Calculated properties

r²SCAN+rVV10 run on Au1 S1 Se2 Sn4 in P2/m, no. 10 finished: second-order elastic constant C11 = 103 GPa, second-order elastic constant C12 = 35.9 GPa, second-order elastic constant C13 = 59.3 GPa, second-order elastic constant C22 = 88.7 GPa, second-order elastic constant C23 = 47.0 GPa, second-order elastic constant C33 = 87.0 GPa
r²SCAN+rVV10 run on As1 Cl5 Sr4 in C2/m, no. 12 finished: electric field gradient V_zz at As = -2.18 ×10²¹ V/m², arsenic electric field gradient (EFG) asymmetry parameter = 0.80, As quadrupolar coupling constant C_Q (absolute value) = 16.4 MHz, highest NQR transition frequency for As = 9.04 MHz
r²SCAN+U+rVV10 run on Ba1 Br4 Fe1 in I4122, no. 98 finished: magnetic moment = 0.00 μB/atom
DFT-HSE06 run on Bi1 Ce1 O6 Sr2 in P21/c, no. 14 finished: calculated band gap in the presence of spin-orbit coupling = 0.00 eV
DFT-r2SCAN run on Pt12GaSn3 in P4/mmm finished: average net Bader charge per Pt atom = -0.39 e, average net Bader charge per Ga atom = 0.99 e, average net Bader charge per Sn atom = 1.25 e
DFT-r2SCAN run on Hf2 N6 Ti1 Zr3 in C2/m, no. 12 finished: N(E_F) with SOC = 0.34 per eV per atom, spin-orbit-corrected cohesive energy E_coh = 7.09 eV per atom
DFT-r2SCAN run on Mg1 N2 Ti1 in I41/amd, no. 141 finished: second-order elastic constant C11 = 438 GPa, second-order elastic constant C12 = 170 GPa, second-order elastic constant C13 = 124 GPa, second-order elastic constant C33 = 378 GPa, second-order elastic constant C44 = 200 GPa, second-order elastic constant C66 = 200 GPa
DFT-r2SCAN run on FeCo4 in I4/m finished: n(Fe 3d) per atom summed over filled states = 6.7, Fe 3d-band center vs. E_F (occupied states) = -3.38 eV, n(Co 3d) per atom summed over filled states = 7.7, Co 3d-band center vs. E_F (occupied states) = -3.20 eV
DFT-r2SCAN run on SrCaMo2O8 in I-4m2 finished: n(Mo 4d) per atom summed over filled states = 3.4, occupied Mo 4d band center relative to the valence band maximum = -3.28 eV, n(O 2p) per atom summed over filled states = 4.9, occupied O 2p band center relative to the valence band maximum = -1.53 eV
DFT-r2SCAN run on Bi4 Cu3 O14 V2 in P-1, no. 2 finished: n(V 3d) per atom summed over filled states = 3.0, occupied V 3d band center relative to the valence band maximum = -4.04 eV, n(O 2p) per atom summed over filled states = 4.9, occupied O 2p band center relative to the valence band maximum = -3.33 eV
DFT-r2SCAN run on As2 O8 Rb2 Th1 in P21/c, no. 14 finished: electric field gradient V_zz at Th = -23.2 ×10²¹ V/m², thorium electric field gradient (EFG) asymmetry parameter = 0.99, Th quadrupolar coupling constant C_Q (absolute value) = 1747 MHz, highest NQR transition frequency for Th = 463 MHz
DFT-r2SCAN run on Ag1 Ir4 Sc5 in P4/mmm, no. 123 finished: wavelength of the dip in reflectivity = 400 nm, reflectivity at the dip = 30 %
DFT-r2SCAN run on Bi3 Ca1 Pd3 in C2/m, no. 12 finished: volume = 23.5 Å3/atom
DFT-r2SCAN run on La3Al11 in Immm finished: heat of formation = -0.41 eV per atom [experiment: formation enthalpy -574 kJ/mol (give or take 0.021, by direct calorimetry)]
DFT-r2SCAN run on Pd1 Rh1 Sr3 in P21/c, no. 14 finished: Fermi-level density of states = 0.46 per eV per atom
DFT-r2SCAN run on CsMgAlH6 in Imma finished: heat of formation = -0.29 eV per atom